Calculated properties

compound	symmetry	system	experiment	theory	remark	heat of formation [eV atom⁻¹]
CrB-type VB	-	-	formation enthalpy = -138.49 kJ/mol (298 K)	BEEF-vdW	doubtful: it includes the strain energy of another functional's geometry	-0.85
UAsS	P4/nmm	-	-	PET-OMat-S (machine-learned potential)	-	-1.13
GeS2	I-42d	-	GeS2 (phase not stated): formation enthalpy = -125.4 kJ/mol (298 K)	optB88-vdW	doubtful: it relaxed to a cell whose proportions differ from the given one's by over 8%	-0.46
Ti6HfAl	P-6m2	1 + 1 superlattice	-	HSE06	doubtful: it includes the strain energy of another functional's geometry	-0.06
Hf4Ir3Rh3	Cmmm	1 + 1 superlattice	-	LDA	doubtful: it includes the strain energy of another functional's geometry	-0.76
Ga2SSe2	I41md	-	-	r2SCAN	-	-0.71
TaIrRhZn	I-4m2	-	-	r2SCAN	-	-0.66
Sr2Ni2Cu2SiGe	P3m1	1 + 1 superlattice	-	HSE06	doubtful: it includes the strain energy of another functional's geometry	-0.37
LaZnAlGaGe	P4mm	superlattice with 2/2 periodicity	-	PET-OMat-S (machine-learned potential)	-	-0.45
VCoGe2	P4/nmm	-	-	GAM	-	-0.22
LaCuHgAu	Amm2	superlattice with 1/1 periodicity	-	vdW-DF3-opt2	doubtful: it includes the strain energy of another functional's geometry	-0.41
MnP-type RhGe	-	-	formation enthalpy = -113.8 kJ/mol (direct synthesis calorimetry)	HSE06	-	-0.75
TiV2MoN2	Imm2	-	-	LDA	doubtful: it includes the strain energy of another functional's geometry	-1.27
Zn2SiGeP2Sb2	P1	superlattice with 1/1 periodicity	-	PBEsol	-	-0.09
MnCoFe2	P4/mmm	superlattice with 1/1 periodicity	-	r2SCAN	doubtful: it includes the strain energy of another functional's geometry	0.07
Ta4WRu3	P4/mmm	-	-	r2SCAN	-	-0.33
Y4CdPdAg2	P4/mmm	superlattice with 1/1 periodicity	-	PBEsol	-	-0.47
In2AlPBi2	I-4m2	-	-	LDA	-	0.03
Na2ZnFeF6	Amm2	2 + 2 superlattice	-	WC	doubtful: it includes the strain energy of another functional's geometry	-2.60
Mo4IrRhCo2	P4/mmm	superlattice with 1/1 periodicity	-	N12	-	-0.11
Mn2FeGa	P4/mmm	-	-	AM05	doubtful: it includes the strain energy of another functional's geometry	-0.05
HgRu2P	Cmcm	-	-	LDA	doubtful: it includes the strain energy of another functional's geometry	-0.28
Co2Ni2SnSi	Pmc21	superlattice with 1/1 periodicity	-	r2SCAN	doubtful: it includes the strain energy of another functional's geometry	-0.13
HfZrNi2Ge4	P4mm	-	-	LDA	doubtful: it includes the strain energy of another functional's geometry	-0.63